When M'-yttrium orthotantalate ((100) in-plane biaxial strain of -1%) is calculated with HSE06@PBE, the computed direct band gap is 6.362 eV. Experiment gives unstrained YTaO4 (C2/c) a band gap of 5.0 eV (transmittance). We ran HSE06 on As$_2$Br$_3$Ca$_6$Cl$_3$ (Pmmm, #47) and found that its computed direct band gap is 2.513 eV. We ran PBE on LiO$_6$YZr$_2$ (Amm2, #38) and found that its computed direct band gap is 3.942 eV. We ran HSE06@PBE on GaInN$_2$ (R3m, #160) (+1% uniaxial strain parallel to [0001]) and found that its computed direct band gap is 1.128 eV. Experimentally, In0.5Ga0.5N (alloy, wurtzite, P63mc) has a band gap of 1.75 eV (film, 295 K, optical absorption). When Cs$_2$F$_4$I$_2$Pd (C2/m, #12) (+0.5% uniaxial strain parallel to [010]) is calculated with PBE (remark: doubtful: the cell may not be fully relaxed), the computed direct band gap is 0.636 eV. When GaInN$_6$Sc$_4$ (C2/m, #12) ((001) in-plane biaxial strain of -4.5%) is calculated with PBE, the computed direct band gap is 0.943 eV. When F$_2$Ge$_2$O (C2/m, #12) is calculated with HSE06@PBE, the computed direct band gap is 4.300 eV. When AlGaO$_3$ (R-3c, #167) is calculated with PBE0@PBE, the computed direct band gap is 5.477 eV. As measured, AlGaO3 (alloy, R-3c) has a band gap of 6.45 eV (film, XPS energy-loss onset). We ran HSEsol on CdO$_3$SnZn (P4mm, #99) and found that its computed direct band gap is 1.433 eV. When Cl$_2$Cs$_2$F$_4$Si (I4/mmm, #139) ((110) in-plane biaxial strain of -0.5%) is calculated with PBEsol, the computed direct band gap is 5.432 eV. We ran LDA on 1T-hafnium(IV) selenide (remark: doubtful: the gap is so narrow that the bands may be crossed or inverted) and found that its computed direct band gap is 1.178 eV. In experiments on HfSe2 (P-3m1), the smallest direct gap is 2.02 eV (1T, reflectivity). We ran PBE on Cs2BrI (P4/mmm) and found that its computed direct band gap is 3.751 eV. We ran HSE06 on AsBrSn$_2$ (Pmn2$_1$, #31) ((010) in-plane biaxial strain of +2%) and found that its computed direct band gap is 1.147 eV. We ran HSE06@PBE on Al$_3$As$_2$Sb (Cm, #8) ((001) in-plane biaxial strain of +2%) and found that its computed direct band gap is 1.820 eV. We ran PBEsol on O$_8$Si$_3$Ti (Cmmm, #65) and found that its computed direct band gap is 1.707 eV. When a sheet of BiGe2SbS5 (on the lattice of InGe2SbS5) is calculated with HSE06@PBE, the computed direct band gap is 1.088 eV. When BrClK$_2$ (P4/mmm, #123) (pressurized to 4.5 GPa) is calculated with PBE+D3, the computed direct band gap is 5.229 eV. We ran LAK on a 2D form of Ge$_2$S$_3$Se (cell parameters taken from Sn$_2$S$_3$Se) and found that its computed direct band gap is 1.239 eV. We ran HSE06 on PbSTeZn (R3m, #160) and found that its computed direct band gap is 0.933 eV. We ran GW (G0W0 from PBE) on Mg3SSeTe (P3m1, No. 156) (at 2 GPa) and found that its computed direct band gap is 2.667 eV. We ran PBEsol0 on AsBrCaCd (P-6m2, #187) and found that its computed direct band gap is 1.100 eV. We ran HSEsol on STe$_2$Y$_2$ (P-6m2, #187) and found that its computed direct band gap is 2.237 eV. When AlAs$_2$B (P3m1, #156) is calculated with HSE06@PBE (remark: doubtful: the step to a band edge, which was taken from another method's bands, may not hold here), the computed direct band gap is 0.996 eV. When C$_2$SiTi (P3m1, #156) ((11-20) in-plane biaxial strain of +1.6%) is calculated with r2SCAN (remark: doubtful: the k-points may have missed a band edge, or a crossing of bands), the computed direct band gap is 1.385 eV.